Calculated properties

Task: estimate the strained cells' levels (r2SCAN, without spin-orbit coupling) result for Ga2SbSe4 [P4/nnc] (temperature: 900, bands: hse06, carriers: holes, doping: 19).
Answer: deformation potential constant for holes 1.7 eV

Q: What does r2SCAN+U give for LaMnGaO5 [Pbam]?
A: The formation enthalpy is -2.65 eV atom⁻¹.

Task: estimate the r2SCAN+rVV10 result for NaY(SeO3)2 [R3].
Answer: bulk modulus B 36 GPa

Task: estimate the phonons alone in PBEsol, at 300 K result for B1 tantalum monocarbide.
Answer: 300 K mean free path of conduction electrons 4.8 nm

Task: estimate the HSE06 result for Na2PdC2 [P-3m1].
Answer: computed electronic band gap 1.54 eV
Measurements on Na2PdC2 (P-3m1) find a smallest direct gap of 2.09 eV (powder, diffuse reflectance).

Q: What does r2SCAN give for NaCa2N [R3m]?
A: The RMS Fermi velocity vF,rms is 6.74 10⁵ m/s, the plasma frequency for light polarized along a is 4.50 eV, the ħω_p,b is 4.50 eV and the Drude plasma frequency for E ∥ c is 1.06 eV.

Q: What does r2SCAN+rVV10 give for the (116) surface of Pd5Cd3 [I4/mmm]?
A: The surface energy γ is 1.64 J/m^2.

Task: estimate the r2SCAN+rVV10 result for HgZrS2 [C2/m].
Answer: current spin polarisation (positive for majority spin) 0.00 %, RMS Fermi velocity vF,rms 4.03 10⁵ m/s, smallest unscreened plasma frequency for any polarisation direction 0.81 eV, ρ0λ 56.4 10⁻¹⁶ Ω m², resistivity × electron MFP, best axis 32.8 10⁻¹⁶ Ω m² and worst-axis ρλ product 235.5 10⁻¹⁶ Ω m²

Q: What does r2SCAN give for Mn12Os17 [I-43m]?
A: The volume per atom is 13.4 Å^3/atom.

Q: What does AMSET without the carriers' screening of phonons (r2SCAN's bands fitted to HSE06's, with spin-orbit coupling) give for LaY3S6 [P21/m]?
A: The μe (AMSET, 900 K) is 5 cm2/V·s, the AMSET-calculated power factor (PF) at 900 K, maximised over electron concentration is 3.0 μW/(cm K²), the S (AMSET, ne = 10¹⁹ cm⁻³, T = 900 K) is -383 μV/K, the peak n-type ZT at 900 K with an assumed lattice thermal conductivity is 0.24, the μe (AMSET, 900 K, second-best axis) is 4 cm2/V·s and the polar optical phonon scattering rate of electrons in the pure crystal at 900 K is 425.1 per ps.

Q: What does r2SCAN give for SrYScTe4 [P2/m]?
A: The volume per atom is 34.9 Å^3/atom.

Task: estimate the HSE06 result for ZnHPO4·H2O [P1].
Answer: computed electronic band gap 6.39 eV